Simulation summary

- Heusler Pd$_2$TiSn (Fm-3m): PBE+D3 lattice constant a 6.384 Å; vs lab value: a = 6.335 Å (cubic MnCu2Al-type full Heusler, 300 K, powder XRD)
- rutile MgF2 (P42/mnm): PBE0 isotropic shear modulus 54.1 GPa, isotropic Young's modulus 138 GPa, isotropic Poisson's ratio 0.272, elastic constant C11 139 GPa, elastic constant C12 88.0 GPa, elastic constant C13 62.9 GPa; vs lab value: shear modulus = 54.6 GPa (rutile, single crystal, 293 K, Hill average from single-crystal constants, ultrasonic pulse), Young's modulus = 142 GPa (293 K), Poisson's ratio = 0.28 (298 K), C11 = 138 GPa (single crystal), C12 = 89.5 GPa (sellaite, single crystal), C13 = 62 GPa (single crystal)
- tungsten tetraboride (WB$_4$) (P6$_3$/mmc): DFT-r2SCAN elastic constant C33 1019 GPa, elastic constant C44 175 GPa, elastic constant C66 232 GPa
- zircon-type gadolinium vanadate: BLYP lattice constant a 7.342 Å, lattice constant c 6.441 Å; vs lab value: a = 7.18, c = 6.3 Å (ZrSiO4 type)
- double perovskite barium gadolinium niobate (I4/m): r2SCAN+D3 lattice constant a 5.972 Å, lattice constant c 8.541 Å; vs lab value: a = 5.994, c = 8.511 Å (tetragonal)
- post-perovskite CaPtO$_3$: vdW-DF3-opt2 bulk modulus 162 GPa
- bismoclite (bismuth chloride oxide): BEEF-vdW theoretical least direct gap 3.06 eV; vs lab value: smallest direct gap = 3.5 eV (298 K, optical absorption)
- cubic magnesium germanide: B3LYP volume 21.9 Å³ per atom